{"compound": "K3F2Br", "space_group": "Immm", "system": "(100) surface, 12.8 Å film", "method": "HSE12", "calculated direct band gap [eV]": 5.146}
{"compound": "Ge2Si", "space_group": "I41/amd", "method": "PBEsol", "calculated direct band gap [eV]": 0.461}
{"compound": "RbAuSe(100) surface", "space_group": "Cmcm", "system": "10.1 Å thick layer", "method": "HISS", "calculated direct band gap [eV]": 2.847}
{"compound": "RbScGeBr6", "space_group": "P312", "method": "HSE06", "calculated direct band gap [eV]": 3.879}
{"compound": "RbTlS(11-20) surface", "space_group": "P3m1", "system": "4.3 Å thick layer", "method": "PBEsol", "calculated direct band gap [eV]": 1.853}
{"compound": "K2Pd3Te4(001) surface", "space_group": "Fmmm", "system": "13.5 Å thick layer", "method": "GW (G₀W₀@r2SCAN)", "calculated direct band gap [eV]": 1.700}
{"compound": "ThOPo", "space_group": "P4/nmm", "system": "2D sheet, 2L", "method": "HISS", "calculated direct band gap [eV]": 1.545, "mh* (harmonic average over directions) [m_e]": 0.240}
{"compound": "R-diniobium pentoxide(010) surface", "system": "5.7 Å thick layer", "method": "r2SCAN+D3(BJ)", "calculated direct band gap [eV]": 3.099, "experimental value": "bulk Nb2O5 (orthorhombic, Pbam): band gap = 3.5 eV"}
{"compound": "LaSeO3F", "space_group": "P21/m", "method": "r²SCAN", "calculated direct band gap [eV]": 4.746}
{"compound": "Na2ZnPH(010) surface", "space_group": "P21/m", "system": "9.9 Å thick layer", "method": "HSE12", "calculated direct band gap [eV]": 2.708}
{"compound": "monoclinic aluminum orthoniobate(001) surface", "system": "6.2 Å thick layer", "method": "HSE06@PBE", "calculated direct band gap [eV]": 5.750}
{"compound": "SrMgZn2F8", "space_group": "Cmmm", "method": "HISS", "calculated direct band gap [eV]": 8.447}
{"compound": "ilmenite magnesium titanium trioxide(10-11) surface", "system": "16.7 Å thick layer", "method": "r²SCAN", "calculated direct band gap [eV]": 3.829, "experimental value": "bulk MgTiO3 (geikielite, R-3): band gap = 3.7 eV"}
{"compound": "Na4AgI5(11-20) surface", "space_group": "R-3m", "system": "8.9 Å thick layer", "method": "HSE06", "calculated direct band gap [eV]": 3.743}
{"compound": "SrThBr6", "space_group": "Pmma", "system": "2D sheet, 2L", "method": "HLE17", "calculated direct band gap [eV]": 1.667}
{"compound": "BaGaTaO5(110) surface", "space_group": "C2/c", "system": "10.7 Å thick layer", "method": "PBEsol", "calculated direct band gap [eV]": 3.637}
{"compound": "calcium hafnium oxide (CaHfO3)", "space_group": "R-3", "system": "(11-20) face, 11.0 Å thick layer", "method": "HSE06", "calculated direct band gap [eV]": 5.311}
{"compound": "BaBiS2F", "space_group": "P4/nmm", "method": "HSE06", "calculated direct band gap [eV]": 1.345}
{"compound": "KBa2BiO5(010) surface", "space_group": "Immm", "system": "12.9 Å thick layer", "method": "HSE06", "calculated direct band gap [eV]": 2.548}
{"compound": "Li2Nb2Se3S(11-20) surface", "space_group": "P3m1", "system": "8.6 Å thick layer", "method": "PBEsol", "remark": "doubtful: the gap is so narrow that the bands may be crossed or inverted", "calculated direct band gap [eV]": 0.213}
{"compound": "CdHgS2(110) surface", "space_group": "I-42d", "system": "4.1 Å thick layer", "method": "PBEsol", "calculated direct band gap [eV]": 1.593}
{"compound": "InGaAlP3(110) surface", "space_group": "Cmc21", "system": "11.6 Å thick layer", "method": "HISS", "calculated direct band gap [eV]": 2.850}
{"compound": "RaPbTeO6(11-20) surface", "space_group": "P312", "system": "5.5 Å thick layer", "method": "PBEsol", "calculated direct band gap [eV]": 1.531}
{"compound": "Cs2SrSn2Se4(010) surface", "space_group": "C2/m", "system": "4.2 Å thick layer", "method": "HSE06", "remark": "doubtful: the cells may differ in a second way, such as a distortion that only some of them made, so their differences needn't come from the stated change", "calculated direct band gap [eV]": 1.811}
{"compound": "RbC(010) surface", "space_group": "Pnma", "system": "4.7 Å thick layer", "method": "HISS+SOC", "calculated direct band gap [eV]": 3.586}
{"compound": "Y2ScAlO6(11-20) surface", "space_group": "R-3", "system": "8.2 Å thick layer", "method": "HSE06", "calculated direct band gap [eV]": 5.165}
{"compound": "zinc monoxide (ZnO)", "space_group": "Pbca", "system": "(100) face, 8.2 Å thick layer", "method": "r2SCAN+D4", "calculated direct band gap [eV]": 1.678, "experimental value": "bulk ZnO (wurtzite, P63mc): band gap = 3.2 eV"}
{"compound": "Mg2ZnSSe2(100) surface", "space_group": "Cmc21", "system": "6.2 Å thick layer", "method": "PBEsol", "calculated direct band gap [eV]": 2.596}
{"compound": "potassium metatantalate (KTaO3)", "space_group": "C2/c", "system": "(010) face, 10.6 Å thick layer", "method": "HSE06", "calculated direct band gap [eV]": 4.816, "experimental value": "bulk KTaO3 (Pm-3m): smallest direct gap = 4.35 eV (single crystal, spectroscopic ellipsometry)"}
{"compound": "AgGaP2Se6", "space_group": "P-31c", "system": "2D sheet, thickness 1 layer", "method": "HSE12", "calculated direct band gap [eV]": 2.326, "experimental value": "bulk AgGaP2Se6 (α, orthorhombic, Pbca): band gap = 2.6 eV"}
{"compound": "Cs2CuBrCl6", "space_group": "I4/mmm", "method": "SG4", "calculated direct band gap [eV]": 0.630}
{"compound": "Ca3HfZr2N6", "space_group": "C2/m", "system": "(100) surface, 21.1 Å film", "method": "vdW-DF3-opt2", "calculated direct band gap [eV]": 0.449}